Simulation summary

Formula & Space group & Case & experimental value & Functional & Remark & Result \\
\hline
CaCo$_{3}$SiGe$_{3}$O$_{12}$ & #148 & - & - & PBEsol & without LO-TO splitting & top zone-centre optical mode 710 1/cm \\
Cd$_{2}$PCl & #160 & - & - & PET-OMAD-S (machine-learned potential) & without LO-TO splitting & top zone-centre optical mode 304 1/cm \\
GeSi7 & R-3m & +2.4% biaxial strain in the (0001) plane, other dimensions held & - & r2SCAN & - & near-Fermi-level density of states (DOS, window half-width ≈ 0.2 eV) 0.431 states/eV per atom; strain energy per atom 13.59 meV atom⁻¹; avg. in-plane stress (+ = tension) 3.995 GPa \\
UIrAl & #189 & - & - & r2SCAN & doubtful & volume 18.9 Å³/atom \\
Pd$_{5}$Li$_{2}$Sb & #139 & - & - & LDA & doubtful: it includes the strain energy of another functional's geometry & formation energy from the elements -0.39 eV/atom \\
MgZn$_{4}$SeTe$_{4}$ & #160 & - & - & PET-OMat-S+D3(BJ) (machine-learned potential) & - & softest optical mode frequency at q = 0 (negative if unstable) 24.66 1/cm \\
ordered ZrS$_{0.5}$Se$_{1.5}$ & - & sheet & - & r2SCAN & - & valence band maximum below the vacuum level 6.09 eV \\
monoclinic Ba$_{2}$BiTaO$_{6}$ & - & uniaxially strained by +2% along [100] & Ba2BiTaO6 (R-3): band gap 3.2 eV (film, 40 nm, optical absorption) & PBEsol & - & theoretical bandgap energy 2.43 eV \\
TaIrCu4 & F-43m & - & - & AM05 & - & volume 12.3 Å³/atom \\
Cu$_{2}$PbSnSeTe$_{3}$ & #40 & - & - & PBEsol & - & theoretical minimum direct band gap 0.559 eV \\
TbOF & Cmme & - & - & PBEsol & - & largest local spin magnetic moment μ$_{spin}$ 5.819 μ_B \\
Fe$_{3}$CoPtNi$_{7}$ & #47 & - & - & HSE06 & - & formation energy from the elements -0.31 eV/atom \\
MgPb3S2SeTe & I4mm & +0.8% uniaxial strain along [110] & - & HSE06 & - & theoretical minimum direct band gap 1.261 eV; median energy of optical transitions 3.611 eV \\
KPdF$_{6}$ & #166 & uniaxially strained by -1.2% along [1$\bar{1}$00] & - & PBEsol & - & volume 14.5 Å³/atom \\
Pb$_{4}$SnSe$_{2}$Te$_{3}$ & #166 & +2.25% (0001) biaxial strain & - & CHGNet 0.3.0 (machine-learned potential) & - & volume 32.9 Å³/atom \\
IrCoIn2 & P4/mmm & - & - & r2SCAN & - & near-Fermi-level density of states (DOS, window half-width ≈ 0.2 eV) 0.343 states/eV per atom; mean Fermi velocity ⟨v$_{F}$⟩ 5.456 10⁵ m/s; spin polarization P close to the Fermi level -15.27 %; largest local spin magnetic moment μ$_{spin}$ 1.185 μ_B \\
InCuFe2S4 & I-42m & - & - & PBEsol+DMFT & - & maximum long-time d-shell magnetic moment in the paramagnetic phase 2.922 μ_B; largest instantaneous d-electron local moment 3.059 μ_B \\
L12 FePd3 & Pm-3m & at 7.5 GPa & - & WC & doubtful & mean Fermi velocity ⟨v$_{F}$⟩ 3.037 10⁵ m/s \\
WAg7 & I4/mmm & - & - & PET-OMat-S (machine-learned potential) & - & compression modulus 104 GPa \\
Cs$_{2}$KSnOF$_{5}$ & #107 & uniaxially strained by -1.6% along [110] & - & HSE12 & - & theoretical bandgap energy 5.24 eV \\
Mg$_{2}$Cu & #123 & - & - & rSCAN & - & near-Fermi-level density of states (DOS, window half-width ≈ 0.2 eV) 0.364 states/eV per atom; mean Fermi velocity ⟨v$_{F}$⟩ 9.659 10⁵ m/s \\
Ge$_{2}$AlTaO$_{6}$ & #148 & - & - & rev-vdW-DF2 & - & formation energy from the elements -2.36 eV/atom \\
PbMgSe2 & Amm2 & on the lattice of PbCdSe2 & - & evGW0@r²SCAN & - & theoretical bandgap energy 1.31 eV \\
CuAg & #11 & - & - & PBEsol+SOC & - & near-Fermi-level density of states (DOS, window half-width ≈ 0.2 eV) 0.298 states/eV per atom \\